DFT results

Crystal  Symmetry  System  observed  Functional  Remark  Result
Sr2RuH6  Fm-3m  +2% equibiaxial strain in (001)  -  PBEsol  without LO-TO splitting  top zone-centre optical mode 1767 cm^-1
CdHgSe2  Cm  -0.75% biaxial strain in the (001) plane  -  HSE06  -  theoretical smallest direct gap 0.681 eV
YNiIn2  Cmcm  -  -  r²SCAN  -  DOS within ~0.4 eV of EF 0.436 states/eV per atom
Hf3S3SeTe2  P31m  -  -  r2SCAN+D3(BJ)-ATM  -  formation energy -1.5 eV/atom
epsilon-Bi2O3  Pccn  -1.5% biaxial strain in the (100) plane  unstrained Bi2O3 (Pccn): volume = 17.62 Å³/atom (293 K, diffraction)  PBEsol  -  volume per atom 17 Å³/atom
Co3Al  Fm-3m  -  -  MACE-MPA-0 (machine-learned potential)  -  volume per atom 12 Å³/atom
Na6In2As3P  Cm  -  -  r2SCAN+D4  -  effective mass of electrons 0.12 m_0
Cs2Li4Br5Cl  I-42m  under +3.6% shear between [100] and [001]  -  PBEsol  -  lowest optical phonon frequency at Γ (imaginary shown as negative) 45.33 cm^-1; average ε∞ 2.978; n∞ (orientational average) 1.726
Al2WO6  P-31m  at 5 GPa  -  TASK  -  theoretical smallest direct gap 3.824 eV
Mg3SnO  Pm-3m  -  -  LDA  -  lowest optical phonon frequency at Γ (imaginary shown as negative) 161.0 cm^-1
Sc2BiSb5S12  P1  -  -  r²SCAN  -  volume per atom 26 Å³/atom
Ba2HfPdO6  Fm-3m  -  -  optB88-vdW  -  volume per atom 14 Å³/atom
SrMgTiPt2  I-4m2  -  -  HSE12s  -  theoretical E_gap 0.0 eV
ScCu4Cd  F-43m  -2.4% equibiaxial strain in (110)  -  optPBE-vdW  -  volume per atom 15 Å³/atom
Ag5Si  Amm2  -  -  AM05  -  DOS within ~0.4 eV of EF 0.326 states/eV per atom
Na3Li3H4At2  C222  -  -  HISS  -  theoretical E_gap 4.3 eV
Cd2Sn2BiAs3  C2  -  -  r²SCAN  -  lowest optical phonon frequency at Γ (imaginary shown as negative) 35.30 cm^-1
antiperovskite Ti3AlC  -  -  -  r²SCAN  -  formation energy -0.7 eV/atom
KBiIn2I5Cl  P1  -  -  PET-MAD-S 1.6 (machine-learned potential)  -  volume per atom 45 Å³/atom
HgZn2S3  C2  -  -  PET-OMat-S (machine-learned potential)  -  lowest optical phonon frequency at Γ (imaginary shown as negative) 43.71 cm^-1; lattice thermal conductivity (κxx + κyy + κzz)/3 at 300 K 2.179 W/mK; isotopically pure lattice thermal conductivity κ_pure at 300 K, averaged over x, y and z 2.198 W/mK
SrNiZnGa  R3m  -  -  PBEsol  -  bulk modulus B0 60 GPa
CdSiN2  I-42d  -1.2% biaxial strain in the (001) plane  -  HSE06  -  lowest optical phonon frequency at Γ (imaginary shown as negative) 133.4 cm^-1
TiV2TaSi4  Pmm2  -  -  vdW-DF2  -  formation energy 0.0 eV/atom
HfTa2S5Se  P3m1  -  -  r2SCAN+D3(BJ)  -  volume per atom 21 Å³/atom
HfAsP  P4/nmm  -  -  HSE06  doubtful: it includes the strain energy of another functional's geometry  formation energy -0.9 eV/atom
W2TiSiC4  P3m1  +2% biaxial strain in the (0001) plane  -  PET-MAD-S 1.6 (machine-learned potential)  -  lowest optical phonon frequency at Γ (imaginary shown as negative) 73.12 cm^-1
InGaAlN3  P6_3mc  -  -  PBEsol  -  effective mass of electrons 0.14 m_0
CaRhAl  P-62m  -  -  PET-MAD-S 1.6 (machine-learned potential)  -  formation energy -0.7 eV/atom
Li3Cl2At  Imm2  -2.4% biaxial strain in the (001) plane  -  HSE06  -  theoretical smallest direct gap 4.065 eV
L12 TaRh3  -  under +6.75% shear between [110] and [001]  -  PBEsol  without LO-TO splitting  top zone-centre optical mode 266 cm^-1
Mg2AuAg  Fm-3m  -  -  HSE06  -  DOS within ~0.2 eV of EF 0.237 states/eV per atom; mean Fermi speed 14.81 10⁵ m/s
B4AlP3As2  R3m  -  -  PBEsol  -  C33 318.6 GPa; C44 72.26 GPa; VRH Poisson's ratio 0.215; theoretical Vickers hardness (Hv, empirical model) 13.56 GPa; vL (polycrystal) 8.147 km s⁻¹; transverse acoustic velocity vT in polycrystalline form 4.909 km s⁻¹